Simulation summary

formula & symmetry & system & method & remark & result & experiment \\
\hline
RhTi3V4S14 & P3 & - & HSE06 & - & calculated smallest direct band-gap energy E$_g$,dir 0.61 eV & - \\
HfTi3Sn8O16 & C222 & - & HSE06 & - & calculated E$_{gap}$ 2.07 eV & - \\
KLuO2 & P63/mmc & - & r2SCAN+rVV10 & - & cell volume per atom 15.1 Å³ per atom & - \\
monoclinic Be$_{49}$C$_{17}$N$_{10}$ & Cm & neutral V$_{\mathrm{N}}$, N-rich & r2SCAN & - & E$_f$ 5.43 eV & - \\
PdHfS2 & P3m1 & - & HSE06 with spin-orbit coupling & - & minimum direct gap minus fundamental gap from HSE06 with spin-orbit coupling 0.04 eV; SOC-induced band gap narrowing (HSE06) 0.06 eV & - \\
trigonal Ta$_2$Zr$_6$BaSb$_4$S$_{24}$ & P-31m & - & r2SCAN & - & magnetic moment per atom 0.00 μB/atom & - \\
ErBO3 & R-3c & interstitial H & derived from HSE06, and from the study of a defect (r2SCAN, against HSE06's band edges) & 4f levels left out & defect formation energy of hydrogen in the +1 charge state at the hydrogen donor transition level 2.13 eV & - \\
monoclinic Ca$_5$Si$_2$N$_6$ & C2/m & - & r2SCAN & - & magnetic moment per atom 0.00 μB/atom & - \\
cubic Os$_3$Si$_4$P$_3$(111) surface & Im-3m & - & r2SCAN & - & γ$_{surf}$ 1.70 J/m^2 & - \\
marcasite-type RuSb2 & Pnnm & (101) surface & r2SCAN & - & r2SCAN energy change on adsorption of H$_2$ without dissociation -0.73 eV & - \\
zinc-blende AlAs & F-43m & - & r2SCAN+rVV10 & - & shear modulus G 45 GPa; Young's modulus 112 GPa & shear modulus 44 GPa, Young's modulus 116 GPa \\
CsCu7 & C2/m & - & r2SCAN+rVV10 & - & magnetic moment per atom 0.00 μB/atom & - \\
LiCd2GaTe4 & I-4 & - & HSE06 & - & magnetic moment per atom 0.00 μB/atom & - \\
cubic MoK$_2$O$_4$ & Fd-3m & - & r2SCAN+rVV10 & - & cell volume per atom 17.1 Å³ per atom & MoK2O4 (C2/m): volume 18.21 Å³/atom (diffraction) \\
1T'-TaTe$_2$ & C2/m & - & r2SCAN+D4 & - & heat of formation -0.43 eV per atom & - \\
triclinic Cu$_6$Ge$_5$O$_{18}$S & P1 & - & r2SCAN+U & - & magnetic moment per atom 0.00 μB/atom & - \\
orthorhombic Ru$_2$GdSi(010) surface & Cmcm & - & r2SCAN & - & γ$_{surf}$ 1.71 J/m^2 & - \\
C14 Laves phase Tc$_2$Sc & P6$_3$/mmc & - & r2SCAN & - & bulk modulus B$_0$ 202 GPa & - \\
orthorhombic TaLaO$_4$ & Cmc2$_1$ & - & r2SCAN & - & mass density 7.76 g/cc; E$_{compound}$ − E$_{competing}$ phases -49 meV/atom; cohesion energy 7.39 eV per atom & - \\
Nb2Pt3 & I4/mmm & - & r2SCAN & - & cell volume per atom 16.3 Å³ per atom & - \\
Ba2ZrTaO6 & Fm-3m & - & r2SCAN & - & shear modulus G 95 GPa; Young's modulus 243 GPa & - \\
monoclinic FeNi$_{24}$Zn$_5$O$_{30}$ & C2/m & - & r2SCAN+U & - & magnetic moment per atom 0.07 μB/atom & - \\
orthorhombic In$_4$TiZr$_3$Si$_6$Te$_2$ & Amm2 & - & r2SCAN & - & bulk modulus B$_0$ 55 GPa & - \\
SrGeTe2 & R-3m & neutral Te vacancy, Te-rich & r2SCAN+rVV10 & - & E$_f$ 3.07 eV & - \\